Simulation summary

compound, space group, system, method, remark, result, expt.
Li4SiGeO6, "Cm, No. 8", under uniaxial strain of -2.4% in the [001] direction, PBEsol, -, longest center-to-vertex distance in the Si coordination polyhedron 1.698 Å; mean lateral strain ε_lat 0.697 %, -
rock-salt AgCl, Fm-3m, "+1.5% uniaxial strain along [110], other dimensions held", GFN1-xTB (tight binding), doubtful, hole conductivity effective mass (directional harmonic mean) 0.976 mₑ, -
LiFe2ZnAs2, P4mm, -1% uniaxial strain along [001], PBE, -, lowest q = 0 optical phonon frequency ν_opt (minus sign if imaginary) 117.0 1/cm, -
Co2Cu3Al3, "P-6m2, No. 187", -, SevenNet-l3i5 (machine-learned potential), -, lowest q = 0 optical phonon frequency ν_opt (minus sign if imaginary) 31.97 1/cm, -
Al3SbAs2, "P3m1, No. 156", -, PET-OMat-S+D3(BJ) (machine-learned potential), -, incompressibility 65 GPa, -
CSi7, Cm, -, GFN1-xTB (tight binding), -, D(E) averaged from about 0.2 eV below to about 0.2 eV above EF 0.036 states/eV per atom, -
MgCd2ZnSe4, "I-4, No. 82", (001) plane strained biaxially by -1.2%, PBE, -, hole conductivity effective mass (directional harmonic mean) 0.269 mₑ; energy difference ΔE with respect to the unstrained lattice 1.483 meV/atom; mean in-plane stress (negative in compression) -0.638 GPa, -
MgW, "Cmmm, No. 65", (010) plane strained biaxially by -2%, PBEsol, -, volume per atom 16.2 Å^3/atom, unstrained MgW (P2/c): volume = 32.58 Å³/atom (diffraction)
AlBN2, P3m1, -, PBEsol, without LO-TO splitting, top zone-centre optical mode 1019 1/cm, -
rock-salt InAs, Fm-3m, -, LDA (VWN), -, D(E) averaged from about 0.2 eV below to about 0.2 eV above EF 0.570 states/eV per atom; average electron speed at the Fermi level 8.599 10⁵ m/s, -
CuAl3, Cmmm, -, PBEsol, -, mass density 4.056 g/cm3; average nearest-neighbour interatomic distance 2.723 Å; lattice parameter a 5.446 Å; unit cell dimension b 7.748 Å; c-axis length 2.804 Å; avg. NN distance at the Cu site (12 neighbors) 2.756 Å, -
HfTi3O8, C2/m, +3% uniaxial strain along [010], GFN1-xTB (tight binding), -, volume per atom 9.8 Å^3/atom, -
Sn3S4Se2, -, "sheet, -0.75% in-plane uniaxial strain perpendicular to the shortest lattice vector", PBEsol, -, hole conductivity effective mass (directional harmonic mean) 0.403 mₑ; energy difference ΔE with respect to the unstrained lattice 0.556 meV/atom; uniaxial stress as force per unit width (positive for tension) -0.513 N/m, -
Zn4SeTe3, "P3m1, No. 156", -, PBE, doubtful, "mean clamped-ion dielectric constant 8.772; n_avg (long-wavelength limit, mean over directions) 2.962", -
Mg3CoF8, "Cmmm, No. 65", "(100) biaxial strain, ε∥ = +2%, ε⊥ = 0", PBEsol, doubtful, energy difference ΔE with respect to the unstrained lattice 6.073 meV/atom, -
Li5AgO2S, "P4/mmm, No. 123", "under uniaxial strain of +1.5% in the [100] direction, other dimensions fixed", optB88-vdW, -, effective mass of electrons 0.94 mₑ, -
Ag2AsO3F, "C2/c, No. 15", under uniaxial strain of -3% in the [100] direction, PBEsol, -, volume per atom 14.1 Å^3/atom, -
W4S5Se3, "P3m1, No. 156", (0001) plane strained biaxially by -0.5%, PBE+D3(BJ), -, lattice parameter a 3.181 Å; c-axis length 24.79 Å; mass density 8.660 g/cm3; average nearest-neighbour interatomic distance 2.447 Å; minimum distance from Se to its nearest neighbors 2.517 Å; longest center-to-vertex distance in the Se coordination polyhedron 2.524 Å, -
ScZnInO4, "R3m, No. 160", (0001) plane strained biaxially by +2%, PBEsol, -, volume per atom 12.9 Å^3/atom, -
MnPt6Ni5, "P4/mmm, No. 123", (001) plane strained biaxially by +1%, PBE, -, volume per atom 13.7 Å^3/atom, -
MgSnAs2, "R3m, No. 160", under uniaxial strain of -3% in the [0001] direction, PBE, -, energy difference ΔE with respect to the unstrained lattice 4.995 meV/atom; uniaxial tensile stress (negative in compression) -1.832 GPa, -
Zn3SnTe4, P4/mmm, -, r2SCAN, -, volume per atom 25.7 Å^3/atom, -
Ag5CuSn2, "Immm, No. 71", -, PBE, without LO-TO splitting, top zone-centre optical mode 165 1/cm, -
Sr2H3I, "P-3m1, No. 164", under uniaxial strain of -2% in the [1-100] direction, PET-OMat-S (machine-learned potential), -, energy difference ΔE with respect to the unstrained lattice 1.185 meV/atom; uniaxial tensile stress (negative in compression) -1.078 GPa, -
ErCoPb, P63mc, -, PBE, -, volume per atom 20.7 Å^3/atom, -
W2MoS9, "Cmmm, No. 65", pressurized to 4.5 GPa, PBE, -, D(E) averaged from about 0.4 eV below to about 0.4 eV above EF 0.627 states/eV per atom, -
LaFeO3, "P3m1, No. 156", -, rSCAN, doubtful: it includes the strain energy of another functional's geometry, formation energy -2.42 eV atom⁻¹, LaFeO3 (Pnma): formation enthalpy = -1374 kJ/mol (298 K)
TiMoPt3Co3, "P-4m2, No. 115", -, revTPSS, -, D(E) averaged from about 0.2 eV below to about 0.2 eV above EF 0.679 states/eV per atom; spin polarization P close to the Fermi level -19.64 %; maximum spin magnetic moment on a single atom 0.931 μ_B, -
PdS2, Pbca, -, PBE+D3(BJ), -, lattice parameter a 5.521 Å; unit cell dimension b 5.586 Å; c-axis length 7.082 Å; mass density 5.186 g/cm3; average nearest-neighbour interatomic distance 2.170 Å; minimum distance from S to its nearest neighbors 2.086 Å, "a = 5.46, b = 5.541, c = 7.531 Å (powder, on the paper's own axes), density = 4.91 g/cm³"
SnWO5, "Pmc21, No. 26", "(100) biaxial strain, ε∥ = +3%, ε⊥ = 0", PBEsol, -, calculated energy gap 1.99 eV, -
Na2TaNbO6, R3, -, PBE, without LO-TO splitting, top zone-centre optical mode 897 1/cm, -
CsRbGa2BrCl5, "Imm2, No. 44", -, r2SCAN, doubtful: it includes the strain energy of another functional's geometry, formation energy -1.57 eV atom⁻¹, -